DFT results

the trigonal Ga₂Ir₂Si(022̄1) surface (P3̄m1, no. 164) was studied in PBEsol, where its surface energy equals 1.45 J m-2. Within r²SCAN, Au3Ga (Cmce) is found to have an atomic volume of 17.2 Å³ per atom. Within r²SCAN+rVV10, Rb2Te2 (P-62m) is found to have a net magnetization of 0.00 μB per atom. tetragonal silicon disulfide (P4₂/nmc, no. 137) (wavelength: 248, thickness: 2000, diameter: 50, bias: 3, gap: HSE06, bands: semilocal) was studied in AMSET (on r²SCAN's bands), where its electron mobility (μ_e) in the PD equals 138.8 cm²/Vs and its μ_h (photodiode) equals 34.6 cm²/Vs. Within r²SCAN, trigonal C₆Ca₂NaS₂ (P3m1, no. 156) is found to have a mass per unit volume of 2.34 g/cc, a decomposition energy (negative if stable) of 33 meV atom⁻¹, an energy of cohesion of 6.03 eV atom⁻¹ and a density of states at the Fermi level of 0.15 per eV per atom. tetragonal terbium vanadate (I4₁/amd, no. 141) was studied in a thermal average over PBEsol's bands (fitted to HSE06's), where its m*_h,cond (HSE06 bands) equals 4.086 m₀. Within PBEsol, C1b AgAsMg is found to have a net magnetization of 0.00 μB per atom. Within r²SCAN+rVV10, monoclinic F₈OS (Cc, no. 9) is found to have a ΔE_f of -1.37 eV atom⁻¹. In the lab, GeSe (Pnma) shows a formation enthalpy of -50.3 kJ/mol (298.15 K, fluorine combustion calorimetry). GeSe (Cmc21) was studied in r²SCAN+D4, where its ΔE_f equals -0.21 eV atom⁻¹. In experiments on SiAs (C2/m), the band gap is 1.45 eV (powder, diffuse reflectance). Within r²SCAN+D4, SiAs (R3m) is found to have a computed electronic band gap of 0.64 eV. Ga3AlN4 (P63mc) was studied in HSE06, where its atomic volume equals 11.1 Å³ per atom. Within r²SCAN, of the electrons alone, at long wavelengths, rhombohedral BaHfK₃Nb₆O₂₁Rb₃ (R3, no. 146) is found to have a birefringence Δn of 0.075 and a n of 2.210.